Computed values

NiZnO2 (P1) by DFT-PBE => volume 11.5 Å³/atom
Al2YSc3O9 (P3m1) by MACE-MPA-0 (machine-learned potential) => volume 11.0 Å³/atom
ordered Ga0.5Al0.5N (P3m1), [11-20] axis strained uniaxially by +1% by PET-MAD-S 1.6 (machine-learned potential) => volume 11.0 Å³/atom
Al3BSb4 (P-43m), [001] axis strained uniaxially by -1% by DFT-PBE => volume 26.9 Å³/atom
In3AlSb4 (Cm), Cm order with 38% unlike pairs by DFT (r2SCAN) => volume 33.7 Å³/atom
ε-iron monosilicide (P2_13), -0.8% (001) biaxial strain by DFT-PBEsol => volume 10.6 Å³/atom
beta-titanium by GFN1-xTB (tight binding) => volume 17.8 Å³/atom; vs measured: volume = 17.68 Å³/atom (298 K, diffraction)
ordered Sn0.25Ge0.5625Si0.1875 (Cm) by GFN1-xTB (tight binding) => volume 25.5 Å³/atom